First-principles data

* orthorhombic CdLi2SiO4 (space group C2221): PBE+D3 formation energy -2.22 eV per atom
* trigonal Pb2SrCs3Cl9 (space group P-3m1): AM05 (remark: doubtful: it includes the strain energy of another functional's geometry) formation energy -1.73 eV per atom
* cubic Co7Zr4Si6 (space group Im-3m): PET-OMat-S (machine-learned potential) formation energy -0.78 eV per atom
* monoclinic ordered Mo0.5W0.5Se2 (space group C2/m), 2D slab, 1 layer: rev-vdW-DF2 (remark: doubtful: it includes the strain energy of another functional's geometry) formation energy -0.52 eV per atom
* Fe2SSe (space group P4mm), sheet, 1 layer: LDA (remark: doubtful: it includes the strain energy of another functional's geometry) formation energy -0.40 eV per atom
* RuCoIr2Si8 (space group Cmmm): PBEsol formation energy -0.49 eV per atom
* trigonal Cu6Te2SSe3 (space group P3m1): PBE+D3(BJ) formation energy -0.05 eV per atom
* monoclinic ordered GeSe0.5Te0.5 (space group P21/m), 2D slab, 1 layer: rev-vdW-DF2 formation energy -0.09 eV per atom
* Pb3Si2C3 (space group P3m1): rev-vdW-DF2 formation energy 0.52 eV per atom
* trigonal ZrAsBr (space group P3m1): MACE-MPA-0+D3(BJ) (machine-learned potential) formation energy -1.01 eV per atom
* orthorhombic ordered Ta0.5Nb0.5P (space group Imm2): PET-MAD-S 1.6 (machine-learned potential) formation energy -1.06 eV per atom
* monoclinic In3Se2S (space group Cm): PBE+D3(BJ) formation energy -0.51 eV per atom
* PbHfNP (space group R3m), sheet, 1 layer: PBEsol (remark: doubtful: it includes the strain energy of another functional's geometry) formation energy -0.59 eV per atom
* orthorhombic Zr2TiKO6 (space group Amm2): r²SCAN (remark: doubtful: it includes the strain energy of another functional's geometry) formation energy -3.02 eV per atom
* monoclinic ordered In0.3Ga0.5Al0.2As (space group Pm): PBE formation energy -0.32 eV per atom
* orthorhombic ordered Hf0.75Ti0.25O2 (space group Immm): PBEsol formation energy -3.49 eV per atom
* monoclinic Al3Ti4Si5 (space group Cm): PBEsol formation energy -0.56 eV per atom
* orthorhombic ZnSe2O5 (space group Pbcn): PBEsol formation energy -1.00 eV per atom; vs measured: formation enthalpy -1.151 eV/atom (298 K, approximate, derived from dissolution enthalpy, acid solution calorimetry)
* orthorhombic GaScO3 (space group Pnma): r²SCAN formation energy -2.95 eV per atom
* triclinic ordered GaAlSi0.75Ge0.25O5 (space group P1): MACE-MPA-0 (machine-learned potential) formation energy -2.62 eV per atom
* rhombohedral InSbSeTe2 (space group R3m): rVV10+SOC (remark: doubtful: it includes the strain energy of another functional's geometry) formation energy -0.21 eV per atom
* orthorhombic NbScSe2Te2 (space group Pmn21): rVV10 (remark: doubtful: it includes the strain energy of another functional's geometry) formation energy -0.79 eV per atom
* monoclinic Sn2CuAg5 (space group P21/m): LDA formation energy 0.00 eV per atom
* orthorhombic PtZrSi2 (space group Pmn21): PET-OMat-S (machine-learned potential) formation energy -0.71 eV per atom
* MgZnO2 (space group R-3m): LDA (remark: doubtful: it includes the strain energy of another functional's geometry) formation energy -2.32 eV per atom
* LiH2N (space group Fddd): PBEsol formation energy -0.56 eV per atom; vs measured: LiH2N (I-4): formation enthalpy -43.5 kcal/mol (298 K)
* monoclinic HgCd4MgSe3S3 (space group Cm): r²SCAN formation energy -0.80 eV per atom
* 1T-CrTe2 (space group P-3m1), sheet, 1 layer: r2SCAN+rVV10 (remark: doubtful: it includes the strain energy of another functional's geometry) formation energy -0.24 eV per atom
* eta-Sn4Au (space group Ccce): PBEsol formation energy -0.13 eV per atom; vs measured: Sn4Au (Aea2): formation enthalpy -39.5 kJ/mol (solution calorimetry)
* Ni2In3 (space group P-3m1): PET-OMat-S (machine-learned potential) formation energy -0.17 eV per atom; vs measured: formation enthalpy -104 kJ/mol (at 298 K)
* SnSi3Ge4 (space group P-43m): PW91 (remark: doubtful: it includes the strain energy of another functional's geometry) formation energy 0.06 eV per atom
* monoclinic ZnAuTi2Hf2 (space group Cm): PBEsol formation energy -0.29 eV per atom